Computed values

[DFT-LDA] Rb3Sb2Br9 (space group P-3m1, No. 164): energy of formation = -1.12 eV per atom
[rev-vdW-DF2] calcite-type VBO3: energy of formation = -2.46 eV per atom
[B3LYP] AlB2-type ScB2 (space group P6/mmm, No. 191): energy of formation = -0.86 eV per atom [lab value: formation enthalpy = -307 kJ/mol, or -1.061 eV/atom (AlB2 type, solution calorimetry)]
[r2SCAN+rVV10] KFeO2 (space group Pbca, No. 61): energy of formation = -1.83 eV per atom [lab value: formation enthalpy = -691 kJ/mol, or -1.79 eV/atom (298 K, thermochemical tables)]
[GGA-PBE] PtS (space group P42/mmc): energy of formation = -0.43 eV per atom [lab value: formation enthalpy = -81.6 kJ/mol, or -0.423 eV/atom (cooperite)]
[HSE06, corrected for spin-orbit coupling] OsAl2 (space group I4/mmm, No. 139): energy of formation = -0.70 eV per atom
[r2SCAN+rVV10] Ti2InC (space group P6_3/mmc, No. 194): energy of formation = -0.81 eV per atom
[PBE+D3] PbCl2-type SnCl2: energy of formation = -1.15 eV per atom [lab value: formation enthalpy = -81.1 kcal/mol (291 K)]
[RPBE] rock-salt SmTe, 4f electrons in the valence: energy of formation = -1.64 eV per atom
[SCAN] PbCl2-type ThS2: energy of formation = -2.28 eV per atom [lab value: formation enthalpy = -626.3 kJ/mol (298 K)]
[rev-vdW-DF2] blue bronze K3Mo10O30: energy of formation = -2.14 eV per atom
[PBE0] Cu3CdTi4O12 (space group Im-3, No. 204): energy of formation = -2.24 eV per atom
[PBE+D3] D022 VPt3: energy of formation = -0.46 eV per atom [lab value: formation enthalpy = -110 kJ/mol (direct synthesis calorimetry at 1473 K)]
[rVV10] cervantite (SbO2): energy of formation = -1.46 eV per atom [lab value: formation enthalpy = -907.5 kJ/mol for Sb2O4 (cervantite, 298.15 K)]
[HSE] tetragonal Nb5Ge3: energy of formation = -0.61 eV per atom
[r2SCAN-L] rock-salt ThC: energy of formation = -0.45 eV per atom [lab value: formation enthalpy = -125 kJ/mol (NaCl type)]